## TiLi₂Sr₂Se₅ (#12)
DFT (PBEsol) results
remark: doubtful: the gap is so narrow that the bands may be crossed or inverted
theoretical direct gap E_g,dir: 0.223 eV

## LiLuS2 (R-3m), -4.5% biaxial strain in the (0001) plane, other dimensions held
SCAN results
theoretical direct gap E_g,dir: 3.200 eV

## TaRb₂SBr₅ (#107), with the lattice vectors of Cs₂TaSBr₅
GW (G₀W₀@r²SCAN) results
theoretical direct gap E_g,dir: 4.177 eV

## Hg₂PdRb₂Cl₈ (#12)
M06-SX results
theoretical direct gap E_g,dir: 4.146 eV

## CaS₂O₅ (#15)
HSE06 hybrid DFT results
theoretical direct gap E_g,dir: 5.455 eV

## YK₂AsO₄ (#10)
r2SCAN meta-GGA results
theoretical direct gap E_g,dir: 2.298 eV

## SnMg₂O₃ (#10)
r2SCAN meta-GGA results
remark: doubtful: the gap is so narrow that the bands may be crossed or inverted
theoretical direct gap E_g,dir: 0.189 eV

## silver selenide (#63)
B1WC results
theoretical direct gap E_g,dir: 1.512 eV
expt.: Ag2Se (P212121): band gap = 0.2 eV (polycrystal)

## C₄H₉NO₂Te (#2)
r²SCANh results
theoretical direct gap E_g,dir: 3.897 eV

## B₇N₅P₂ (#119)
HSE06 hybrid DFT results
theoretical direct gap E_g,dir: 2.043 eV

## carbon dioxide (#60), under 8 GPa
HSE06+D3 results
theoretical direct gap E_g,dir: 8.769 eV

## chalcopyrite copper aluminum diselenide, (100) in-plane biaxial strain of -1.5%
r2SCAN meta-GGA results
theoretical direct gap E_g,dir: 1.580 eV
expt.: unstrained CuAlSe2 (chalcopyrite, I-42d): band gap = 2.71 eV

## γ-germanium nitride, (110) in-plane biaxial strain of -0.8%
HSE06 hybrid DFT results
theoretical direct gap E_g,dir: 3.531 eV
median photon energy hν for optical transitions: 9.920 eV
strain energy per atom: 2.567 meV atom⁻¹
mean in-plane stress (negative in compression): -5.072 GPa

## Lu₂Ba₂O₅ (#12)
RS-DDH results
theoretical direct gap E_g,dir: 5.416 eV
median photon energy hν for optical transitions: 10.89 eV

## ReMoTaSe₆ (#8), strained +0.75% in shear between [001] and [010]
HSE06+D3(BJ) results
theoretical direct gap E_g,dir: 1.369 eV

## Na₃TeF (#221), (001) in-plane biaxial strain of +1%
DSH results
theoretical direct gap E_g,dir: 4.070 eV